Li2ZnTi3O8 (P213), +0.8% biaxial strain in the (001) plane
functional: PBEsol
strain energy: 0.706 meV/atom
⟨σ∥⟩ (tension positive): 1.371 GPa

La2Pt2Pd4B (I4/mmm), -1% biaxial strain in the (001) plane
functional: PBEsol
V/N: 16.8 Å^3/atom

Ga2B2N3P (P3m1)
functional: rMGGAC
DOS within ~0.2 eV of EF: 0.141 states/eV per atom

Sn2CoN2 (I4/mmm)
functional: PBEsol
V/N: 13.8 Å^3/atom

Sc3CoIn (P63/mmc), -2.4% uniaxial strain along [1-100]
functional: PBEsol+DMFT
calculated energy gap: 0.00 eV

Pb2CdHgSe4 (P3m1)
functional: PBE0
calculated lowest direct bandgap: 1.863 eV

Sc3In3HfSe8 (R-3m)
functional: MACE-MPA-0 (machine-learned potential)
E_form: -1.24 eV per atom

Hf5MoRu4 (P4/mmm)
functional: HISS
V/N: 17.0 Å^3/atom

ZnAlNSe (R3m)
functional: r2SCAN
V/N: 15.6 Å^3/atom

Mn5Pt (Cmmm)
functional: PBEsol
DOS within ~0.4 eV of EF: 0.998 states/eV per atom
largest local magnetic moment (spin contribution): 2.526 μ_B

Hf2V2SiGe (I4mm)
functional: GAM
E_form: -0.77 eV per atom

bismuth selenide iodide (BiSeI) (P21/m)
functional: DD-RSH-CAM
calculated energy gap: 1.98 eV
experiment: BiSeI (Pnma): optical gap = 1.28 eV (optical absorption)

C3H6N8O6 (P-1), at 1 GPa
functional: LDA
remark: doubtful
hole effective mass mh* harmonically averaged over directions: 4.757 m_0

Mg2ZnAl (P21/m), P21/m order with 100% unlike pairs
functional: r2SCAN
calculated energy gap: 0.00 eV

Si5Ge4Sn (Imm2), at 2 GPa
functional: GAM
V/N: 22.6 Å^3/atom

Ca3MgFe2O9 (P-3m1)
functional: PET-OMat-S (machine-learned potential)
minimum optical phonon frequency ω_min at the Γ point (imaginary modes negative): -159.3 cm^-1

ZrSnPtS6 (P-31c)
functional: LDA
calculated lowest direct bandgap: 1.181 eV

C18H10Cl2O2S2 (P-1), at 3 GPa
functional: rVV10
remark: doubtful
hole effective mass mh* harmonically averaged over directions: 3.017 m_0

TaTiPt2 (P4/mmm)
functional: LDA
DOS within ~0.2 eV of EF: 1.066 states/eV per atom
Fermi velocity averaged over the Fermi surface: 4.500 10⁵ m/s

Sc3Ni (Cmcm), -3% biaxial strain in the (001) plane
functional: r2SCAN
calculated energy gap: 0.00 eV

CsRbCu4Cl4I2 (Pm)
functional: SG4
V/N: 27.7 Å^3/atom

SnPtS4 (P-4m2), +2% uniaxial strain along [001]
functional: HSE06
a-axis length: 7.178 Å
length of lattice vector c: 10.29 Å
theoretical density: 5.537 g/cm3
avg. NN distance rNN: 2.437 Å
smallest first-neighbour distance of platinum: 2.376 Å
maximum first-shell bond length around platinum: 2.388 Å

β-manganese(IV) oxide (P42/mnm)
functional: r2SCAN
V/N: 9.2 Å^3/atom
experiment: volume = 9.25 Å³/atom (diffraction)

SrCu6F8 (R-3), +2.25% biaxial strain in the (0001) plane
functional: HSE06
calculated lowest direct bandgap: 2.000 eV

ScBiS3 (R3c), -1% biaxial strain in the (0001) plane
functional: r2SCAN
strain energy: 1.715 meV/atom
⟨σ∥⟩ (tension positive): -1.091 GPa

K2AgAuO2 (C2/m)
functional: HSE06
electron effective mass m*: 0.73 m_0

stannous oxide (SnO) (Pnma)
functional: rev-vdW-DF2
Hill-averaged shear modulus GH: 12.15 GPa
polycrystalline Young's modulus (Hill): 29.87 GPa
νH: 0.229

zinc-blende gallium(III) antimonide (F-43m), -2.4% biaxial strain in the (001) plane
functional: PBEsol
strain energy: 9.567 meV/atom
⟨σ∥⟩ (tension positive): -2.066 GPa

Sb7O5F11 (C2), at 5 GPa
functional: r2SCAN
remark: doubtful
hole effective mass mh* harmonically averaged over directions: 4.861 m_0

BaTiRuO6 (P-31m)
functional: SevenNet-0 (machine-learned potential)
compression modulus: 69 GPa

Tl4Bi3Sb (I4/mmm)
functional: PBEsol
minimum optical phonon frequency ω_min at the Γ point (imaginary modes negative): -41.19 cm^-1

Nb2W5 (R-3m)
functional: PBEsol
E_form: -0.07 eV per atom